First-principles data

formula, symmetry, measured, method, electronic permittivity, refractive index, birefringence, reflectance below the gap, electronic polarisability [Å³ per formula unit]
monoclinic bismuth ferrite, "Pm, No. 6", "BiFeO3 (R3c): refractive index = 2.6 (film, at 635 nm, approximate, on quartz, grown at 700 °C, transmission); BiFeO3 (R3c): size of the birefringence = 0.34 (at 550 nm, optically negative, 297 K, retardation measured on an oblique cut)", HSE06, 5.62, 2.37, 0.186, 0.165, 9.81